DFT results

[EAM (force field)] Fe1 Pd1 [R-3m]: average volume per atom = 13.3 Å³ per atom
[PET-OMAD-S (machine-learned potential)] ordered Sc0.25Ga0.5Al0.25N [Pm]: average volume per atom = 11.8 Å³ per atom
[PBEsol] ordered Sn0.25Ge0.75 [R3m], +1% biaxial strain in the (11-20) plane: DOS within ~0.2 eV of EF = 0.071 states/eV per atom, elastic strain energy = 1.810 meV per atom, ⟨σ∥⟩ (tension positive) = 1.199 GPa
[PBEsol] HfIr3Rh3As4 [Amm2] (remark: doubtful: it includes the strain energy of another functional's geometry): formation energy from the elements = -0.38 eV per atom
[PBEsol] Li1 Mn1 O2 [R3m] (remark: not the ground state; doubtful: it includes the strain energy of another functional's geometry): formation energy from the elements = -1.75 eV per atom; vs experimental value: Li1 Mn1 O2 (Pmmn): formation enthalpy = -839.4 kJ/mol (powder, 300 K)
[PBEsol] V1 Zr1 [Pm-3m] (remark: not the ground state): bulk modulus B0 = 104 GPa
[PBEsol] Ni1 Ru3 [Immm], at 3 GPa: a-axis lattice constant = 2.742 angstrom, length of lattice vector b = 4.230 angstrom, c-axis length = 8.749 angstrom, mass per unit volume = 11.84 g/cm³, average nearest-neighbor distance = 2.430 angstrom, shortest bond length from Ni to its first coordination sphere = 2.400 angstrom
[r²SCAN] N5 Nb2 Ti2 Zr1 [R3m], -2.4% uniaxial strain along [0001] (remark: doubtful: the k-mesh, or the interpolation on it, may be too coarse): DOS within ~0.2 eV of EF = 0.425 states/eV per atom
[rev-vdW-DF2] Bi1 Sb3 Sn2 Te8 [Cm], +1.5% biaxial strain in the (100) plane: average volume per atom = 33.4 Å³ per atom
[vdW-DF-cx] C1 Si1 Zr2 [Pmmn] (remark: doubtful: it includes the strain energy of another functional's geometry): formation energy from the elements = -0.73 eV per atom
[PET-OMat-S+D3(BJ) (machine-learned potential)] beta-Ga2O3 [C2/m]: average volume per atom = 10.8 Å³ per atom; vs experimental value: volume = 10.44 Å³/atom (273 K, diffraction)
[PET-OMat-S (machine-learned potential)] SnSiC2 [P3m1], P3m1 order with 12% unlike pairs: E − E(P63mc ordering) = 21.94 meV per atom
[AM05] Li2 Nb1 O6 V1 [Amm2]: calculated direct band gap = 2.251 eV
[PBEsol] Ag1 Au4 [C2/m]: shortest bond length from Au to its first coordination sphere = 2.862 angstrom, longest Au bond length in the first coordination shell = 2.891 angstrom
[PET-MAD-S 1.6 (machine-learned potential)] ordered Si2.5Ge0.5N4 [Pm]: average volume per atom = 10.7 Å³ per atom
[r²SCAN] H1 Ta1 V1 [Cm]: DOS within ~0.2 eV of EF = 0.594 states/eV per atom, mean magnitude of the group velocity on the Fermi surface = 4.639 10⁵ m/s
[MACE-MPA-0+D3(BJ) (machine-learned potential)] Al1 La1 O6 Pb1 Ti1 [F-43m]: average volume per atom = 11.6 Å³ per atom
[PET-OMAD-S (machine-learned potential)] Ag3 Ga3 Sn2 [Pmm2]: bulk modulus B0 = 66 GPa
[HSEsol] monoclinic MnSb2S4, +1.5% biaxial strain in the (001) plane: maximum site-projected spin moment = 4.471 μ_B
[PBE] Cr4 In8 Tb1 [Fmm2]: average volume per atom = 21.6 Å³ per atom
[r²SCAN] rutile (TiO2): calculated direct band gap = 2.220 eV; vs experimental value: smallest direct gap = 3.2 eV (rutile)
[SevenNet-l3i5 (machine-learned potential)] rock-salt InSb [Fm-3m], +0.5% biaxial strain in the (001) plane: elastic strain energy = 0.453 meV per atom, ⟨σ∥⟩ (tension positive) = 0.497 GPa
[r²SCAN] MnCl3 [R-3]: calculated band gap Eg = 0.00 eV
[PET-MAD-S 1.6 (machine-learned potential)] Ba1 Lu2 Ta1 [P-6m2]: average volume per atom = 28.3 Å³ per atom